Calculated properties

Aluminum on the germanium site (Al_{Ge}) in Mg2Rh5B2Ge in #127 (1/4 substitution) was studied in optB88-vdW, where its N(E) within ~0.4 eV of EF equals 0.242 states/eV per atom.
Within r2SCAN meta-GGA, the Ca2YAu2AgIn3(010) surface in #38 (6.8 Å thin film) is found to have a N(E) within ~0.2 eV of EF of 0.725 states/eV per atom.
RuGa in #123 (biaxially strained by -1.5% in the (001) plane) was studied in DFT (PBEsol), where its unit-cell parameter a equals 2.946 Å and its lattice constant c equals 3.041 Å.
Sc2S3 in #70 was studied in optB88-vdW, where its theoretical largest Eg near the Fermi energy equals 1.034 eV and its theoretical energy gap between occupied and unoccupied states equals 1.034 eV. In experiments on it, the optical gap is 2.53 eV (at an unstated temperature, by diffuse reflectance, on a powder).
Sb substituting for S (site 1 of 7) in Ta2Sn2S7Se in P3m1 (1 in 28) was studied in r²SCAN+D3(BJ), where its N(E) within ~0.4 eV of EF equals 0.328 states/eV per atom.
An atomically thin sheet of SnZnTe2 in #186 (1-layer) was studied in HSE06+D3(BJ), where its theoretical minimum direct band gap equals 1.781 eV.
Within r2SCAN meta-GGA, the Y2NiZn(110) surface in #225 (9.7 Å thin film) is found to have a γ_surf of 1.08 J/m2.
The (110) surface of LaScPd2 in P4/mmm (11.9 Å film) was studied in r²SCAN+SOC, where its work function Φ equals 2.89 eV.